DFT results

[WC] antiperovskite La3PbC: density of states within about 0.2 eV of the Fermi energy = 0.535 states/eV per atom
[PW91+U] infinite-layer CaFeO2 (space group P4/mmm), keeping the CaCuO2 lattice: net magnetization = 1.0 μ_B/atom
[PBEsol+D3(BJ)] δ′-LiAl3 (space group Pm-3m): cell volume per atom = 15 A^3/atom
[SCAN] Cs2AgBiIBr5 (space group I4mm), under 6 GPa pressure: conduction-band effective mass = 0.26 m_e
[MACE-MPA-0+D3(BJ) (machine-learned potential)] ordered MoS0.75Se1.25 (space group P3m1), (0001) biaxial strain, ε = -1.6%: cell volume per atom = 19 A^3/atom
[vdW-DF-C09] FeBr2 (space group P42/mnm) (remark: not the ground state): lowest q = 0 optical phonon frequency ν_opt (minus sign if imaginary) = -41.70 cm⁻¹
[MACE-MPA-0 (machine-learned potential)] vacancy-ordered double perovskite Cs2WCl6 (space group Fm-3m): formation enthalpy = -1.6 eV per atom; vs observed: formation enthalpy -1446 kJ/mol (298 K, combustion calorimetry)
[MS2] ScGa2Al2N5 (space group R3m): cell volume per atom = 12 A^3/atom
[DFT (r2SCAN)] MnCo3 (space group P-6m2): density of states within about 0.2 eV of the Fermi energy = 0.712 states/eV per atom, average Fermi velocity = 3.045 10⁵ m/s, spin polarization around the Fermi energy = -49.95 %, highest spin moment of any atom = 3.127 Bohr magnetons; vs observed: Co0.75Mn0.25 (alloy, Fm-3m): ordered moment 0.6 μB (for Co, average moment)
[rSCAN] BaSr2Ti2SnO9 (space group P3m1), (11-20) biaxial strain, ε = +1%: conduction-band effective mass = 1.42 m_e
[SevenNet-0 (machine-learned potential)] ordered GeS0.5Se1.5 (space group C2), +2.4% equibiaxial strain in (001), other strain components zero: total energy per atom referenced to zero strain = 3.771 meV atom⁻¹, average in-plane stress (tensile positive) = 0.829 GPa
[DFT (r2SCAN)] Pd2CuAl (space group P-6m2), under 4 GPa pressure: cell volume per atom = 14 A^3/atom